SevenNet-l3i5+D3(BJ) (machine-learned potential) run on TiGeO₄ [F4̄3m] finished: E_f = -2.25 eV per atom
MACE-MPA-0 (machine-learned potential) run on Mg₄PdO₆ [R3̄c] finished: E_f = -2.00 eV per atom
DFT (PBE) run on Zr₄CoAs [P4/mcc] finished: E_f = -0.57 eV per atom
rVV10 run on GaAl₄Sb₅ [R3m] (remark: doubtful: it includes the strain energy of another functional's geometry) finished: E_f = -0.15 eV per atom
DFT (PBEsol) run on TiTaNb₃Ru₅ [Pm] (remark: doubtful: it includes the strain energy of another functional's geometry) finished: E_f = -0.32 eV per atom
MACE-MPA-0 (machine-learned potential) run on ZrTaC₂ [P2/m] finished: E_f = -0.81 eV per atom
SCAN run on CuCr2Se4 [Fd-3m] (remark: doubtful: it includes the strain energy of another functional's geometry) finished: E_f = -0.67 eV per atom
r2SCAN+rVV10 run on CdSn₂ZnO₄ [P4mm] finished: E_f = -1.26 eV per atom
r2SCAN meta-GGA run on ZrNbCN [P4/mmm] finished: E_f = -1.19 eV per atom
PET-MAD-S 1.6 (machine-learned potential) run on NaInGeF₆ [F4̄3m] finished: E_f = -2.62 eV per atom
PET-MAD-S 1.6 (machine-learned potential) run on VP [Fm3̄m] finished: E_f = -0.56 eV per atom; vs experimental value: VP (P63/mmc): formation enthalpy = -255.2 kJ/mol (298 K)
DFT (PBE) run on Al₅P₂As₂Sb [R3m] finished: E_f = -0.43 eV per atom
PBE+D3(BJ) run on InAl₂GaO₆ [R3] finished: E_f = -2.33 eV per atom
DFT (PBEsol) run on Ga₂BP₃ [P3m1] finished: E_f = -0.20 eV per atom
TPSS run on SnGe₄Se₅ [Cm] (remark: doubtful: it includes the strain energy of another functional's geometry) finished: E_f = -0.29 eV per atom
DFT (PBEsol) run on SnCd3Zn4O8 [Cm] finished: E_f = -1.24 eV per atom
DFT (PBE) run on MnNiH₄ [Cmmm] finished: E_f = 0.08 eV per atom
r2SCAN meta-GGA run on Cu2ZnSnS4 [I-42m] finished: E_f = -0.59 eV per atom; vs experimental value: Cu2ZnSnS4 (I-4): formation enthalpy = -467.6 kJ/mol
revTPSS run on ScTaO₄ [Cmc2₁] (remark: doubtful: it includes the strain energy of another functional's geometry) finished: E_f = -3.02 eV per atom
r2SCAN meta-GGA run on Pb₂HfTiO₆ [I4mm] finished: E_f = -2.71 eV per atom
DFT (PBEsol) run on Sn₂AlTaO₆ [P4/mmm] finished: E_f = -2.27 eV per atom
DFT (PBEsol) run on Pb₃HfZrTiO₉ [P3m1] finished: E_f = -2.54 eV per atom
SevenNet-l3i5 (machine-learned potential) run on NbWC [P3m1] finished: E_f = -0.25 eV per atom
rSCAN run on HfTi₃Si₂Ge₂ [Pmmm] (remark: doubtful: it includes the strain energy of another functional's geometry) finished: E_f = -0.47 eV per atom